Simulation summary

Compound & Symmetry & System & Functional & Remark & Result & observed \\
\hline
N5Ti4Zr(001) surface & Immm & 7.6 Å film & DFT-PBEsol & - & work function Φ 3.05 eV & - \\
alpha-LiFeO2-type InLiO2 & - & neutral vacancy on the O sublattice (V_O), under +1.2% of biaxial strain in the (001) plane, 32-atom cell & HSE06@PBE & - & theoretical width of the largest electronic gap close to E_F 1.426 eV; theoretical electronic gap between occupied and empty levels 1.426 eV & InLiO2 (I41/amd): optical gap 4.0 eV (from a Tauc plot, at an unstated temperature, by diffuse reflectance, on a powder) \\
S3SeSn2 & P3m1 & F incorporated on the S sublattice (F_S) (site 6 of 6), 1 in 18 & PBE0 & doubtful & theoretical width of the largest electronic gap close to E_F 0.835 eV; total spin moment m_s of the cell 0.500 μB; highest spin moment of any atom 0.053 μB & - \\
GeSSnTe & R3m & - & PET-OMAD-S (machine-learned potential) & - & enthalpy of formation -0.26 eV atom⁻¹ & - \\
Ta2Si & I4/mcm & (101) surface, 5.9 Å film & DFT-PBE & - & average nearest-neighbor distance 2.575 angstrom; slab thickness between the outermost nuclei 4.230 angstrom; minimum distance between any two atoms 2.514 angstrom & - \\
Ge2NiPt(010) surface & P2_1/m & 7.2 Å film & DFT-PBE & doubtful: it includes the strain energy of another functional's geometry & surface formation energy 1.26 J/m^2 & - \\
monoclinic As2Te3(100) surface & - & 13.9 Å film & HSE06@PBE & - & ionization potential (IP) 5.06 eV & - \\
AsO4Sb & - & Cl incorporated on the O sublattice (Cl_O) (site 3 of 3) in a sheet, 1 in 16 & DFT-r2SCAN & - & lattice parameter along the a axis 5.367 angstrom; unit-cell parameter b 6.923 angstrom; vertical distance between the top and bottom atoms 3.292 angstrom; d_avg (doped site to nearest atom) 2.456 angstrom; per-atom area change ΔA/A_0 9.610 % & - \\